HSE run on CuMgNi2O4 [I4/mcm] finished: volume per atom = 9 A^3/atom
r²SCAN run on Ag₂CdO₄ (silver cadmium oxide) [I4₁/a, tetragonal] finished: volume per atom = 12 A^3/atom
r2SCAN+rVV10 run on intermetallic BaPbSn [P6₃mc, hexagonal] finished: volume per atom = 38 A^3/atom
r²SCAN run on AuAlWO₆ (gold aluminum tungsten oxide) [P222, orthorhombic] finished: volume per atom = 11 A^3/atom
r²SCAN run on MgWB4 [P6/mmm] finished: volume per atom = 9 A^3/atom
r²SCAN run on RbInGeCl₆ [P2₁, monoclinic] finished: volume per atom = 32 A^3/atom
GGA-PBEsol run on Ti₄Mn₆GeSi [P3̄m1, trigonal] finished: volume per atom = 13 A^3/atom
r²SCAN run on In₂SiO₅ [C2/m, monoclinic] finished: volume per atom = 14 A^3/atom
r2SCAN+U run on LuCuO3 [P6122] finished: volume per atom = 12 A^3/atom
r²SCAN run on Fe₃NbO₆ (iron niobium oxide) [Cc, monoclinic] finished: volume per atom = 11 A^3/atom
r2SCAN+rVV10 run on KAuSe2 [P4/mbm] finished: volume per atom = 27 A^3/atom; vs experiment: volume = 27.16 Å³/atom (diffraction)
r2SCAN+U+rVV10 run on Mn₂SnSiO₆ [Pm, monoclinic] finished: volume per atom = 12 A^3/atom
r²SCAN run on VMo [Fd-3m] finished: volume per atom = 14 A^3/atom
r²SCAN run on PbMg₂O₄ (lead magnesium oxide) [R3m, rhombohedral] finished: volume per atom = 12 A^3/atom
r2SCAN+rVV10 run on AgHf₂Se₄ (silver hafnium selenide) [P2/m, monoclinic] finished: volume per atom = 23 A^3/atom
r²SCAN run on K2O [P42/mnm] finished: volume per atom = 26 A^3/atom; vs experiment: K2O (Fm-3m): volume = 22.22 Å³/atom (diffraction)
r2SCAN+rVV10 run on MgZnNiPtS4 [Pc] finished: volume per atom = 17 A^3/atom
r²SCAN run on BiAlO3 [P212121], no spin finished: volume per atom = 15 A^3/atom
r²SCAN run on BaCu₂O₃ (barium copper oxide) [Fdd2, orthorhombic] finished: volume per atom = 15 A^3/atom
r²SCAN run on ZnBe2N2 [R-3m] finished: volume per atom = 9 A^3/atom
HSE run on Ag₂W₂O₇ (silver tungsten oxide) [Fd3̄m, cubic] finished: volume per atom = 12 A^3/atom; vs experiment: Ag2W2O7 (P-1): volume = 13.88 Å³/atom (diffraction)
r²SCAN run on orthorhombic Fe₂P finished: volume per atom = 11 A^3/atom; vs experiment: Fe2P (P-62m): volume = 11.46 Å³/atom (diffraction)
r²SCAN run on NiZrWN₄ (nickel zirconium tungsten nitride) [Pnma, orthorhombic] finished: volume per atom = 12 A^3/atom
HSE run on (O₂)Te₁₆O₃₂F₃₀ [P1, triclinic] finished: volume per atom = 18 A^3/atom